{"compound": "ordered Sn0.2Ge0.4Si0.4", "space_group": "Imm2, orthorhombic", "method": "r²SCAN-L", "volume [Å³ per atom]": 23.9}
{"compound": "As2Se3", "space_group": "C2/m, monoclinic", "system": "-3% axial strain in the [100] direction", "method": "vdW-DF3-opt2", "theoretical band gap [eV]": 0.51, "lab value": "As2Se3 (P21/c): band gap = 1.99 eV (an indirect gap, at 10 K, by electroabsorption, on a single crystal)"}
{"compound": "Al2Ga2AsSb3", "space_group": "P3m1, trigonal", "method": "PET-MAD-S 1.6 (machine-learned potential)", "volume [Å³ per atom]": 27.7}
{"compound": "ordered AlAs0.75Sb0.25", "space_group": "Pmm2, orthorhombic", "system": "+1% biaxial strain parallel to (001)", "method": "HSE06", "theoretical smallest direct gap [eV]": 1.524}
{"compound": "PtSnS4", "space_group": "Imma, orthorhombic", "method": "r²SCAN", "bulk modulus [GPa]": 50}
{"compound": "ZnCoMn2", "space_group": "P4mm, tetragonal", "method": "WC", "density of states within about 0.2 eV of the Fermi level [states/eV per atom]": 1.040, "mean Fermi velocity [10⁵ m/s]": 1.663, "spin polarisation near the Fermi level [%]": 13.74, "largest spin moment on one atom [μB]": 3.228}
{"compound": "CoVSb", "space_group": "F-43m, cubic", "system": "at 2.5 gigapascals", "method": "LDA", "remark": "without LO-TO splitting", "highest zone-center phonon [cm⁻¹]": 270}
{"compound": "SnPbSeS", "space_group": "Pmm2, orthorhombic", "system": "+1% biaxial strain parallel to (100)", "method": "r²SCAN", "theoretical band gap [eV]": 0.00}
{"compound": "L10 CuAu", "space_group": "P4/mmm, tetragonal", "system": "+1% axial strain in the [100] direction", "method": "GGA-PBEsol", "volume [Å³ per atom]": 14.2, "lab value": "unstrained CuAu (P4/mmm): volume = 14.39 Å³/atom (diffraction)"}
{"compound": "ordered InP0.4As0.6", "space_group": "Imm2, orthorhombic", "method": "r²SCAN0", "theoretical smallest direct gap [eV]": 1.460, "lab value": "InP0.4As0.6 (alloy, F-43m): band gap = 0.79 eV (film, 77 K, photoluminescence)"}
{"compound": "LaAgAu2", "space_group": "I4/mmm", "method": "PET-OMat-S (machine-learned potential)", "formation energy [eV per atom]": -0.60}
{"compound": "AlCu3S4", "space_group": "I-42m, tetragonal", "system": "+2.25% strain along [001], no Poisson relaxation", "method": "PET-MAD-S 1.6 (machine-learned potential)", "remark": "without LO-TO splitting", "highest zone-center phonon [cm⁻¹]": 416}